Computed values

compound, space group, case, method, remark, result, measured
InNi2Pd, P4/mmm, -, GGA-PBEsol, -, net spin moment 0.1 Bohr magnetons per atom, -
Ba2BiO6Ta, Pmm2, -3% uniaxial strain along [010], HSE06@PBE, -, theoretical lowest direct band-gap energy E_dir 3.425 eV, "Ba2BiO6Ta (R-3): band gap = 3.2 eV (film, 40 nm, optical absorption)"
Ni2Te6V, C2/m, at 3 GPa, HSE12s, -, theoretical bandgap energy 0.0 eV, -
CrPt, Pmma, on the lattice of VPt, GGA-PBEsol, -, theoretical bandgap energy 0.0 eV, -
CuCd2AlTe4, I-42m, -, LDA, -, me* 0.07 m0, -
monoclinic AgCNS, -, -1.5% uniaxial strain along [100], N12-SX, -, theoretical bandgap energy 3.4 eV, "AgCNS (C2/c): band gap = 3.4 eV (powder, nanostructure, diffuse reflectance)"
cinnabar-type mercuric selenide, P3_221, -, r2SCAN+D3(BJ), -, mean atomic volume 26 Å³ per atom, HgSe (F-43m): volume = 27.98 Å³/atom (diffraction)
Ag2O4SiZn, Pc, +0.5% biaxial strain in the (010) plane, HSE, -, theoretical lowest direct band-gap energy E_dir 2.348 eV, -
Al3In2P3S3, Pmm2, -, LDA, doubtful: it includes the strain energy of another functional's geometry, E_form -0.6 eV/atom, -
CaMn2Rb2Te4, C2/m, -, GGA-PBEsol, -, directionally averaged hole effective mass (harmonic mean) 0.645 m0; largest atomic spin magnetic moment 3.923 Bohr magnetons, -
Co2Fe2MnPd, P4mm, -, r²SCAN, -, vt (polycrystal) 3.127 km/s; Debye temperature from elastic constants 447.0 K, -
TiMnFePt, Pmmm, "+2.4% uniaxial strain along [001], other dimensions held", r²SCAN, doubtful, DOS near EF (about ±0.2 eV) 0.564 states/eV per atom; average vF 3.042 10⁵ m/s; spin polarisation near the Fermi level -72.93 %; largest atomic spin magnetic moment 3.688 Bohr magnetons; energy difference ΔE with respect to the unstrained lattice 5.791 meV/atom; uniaxial normal stress (compression negative) 5.376 GPa, -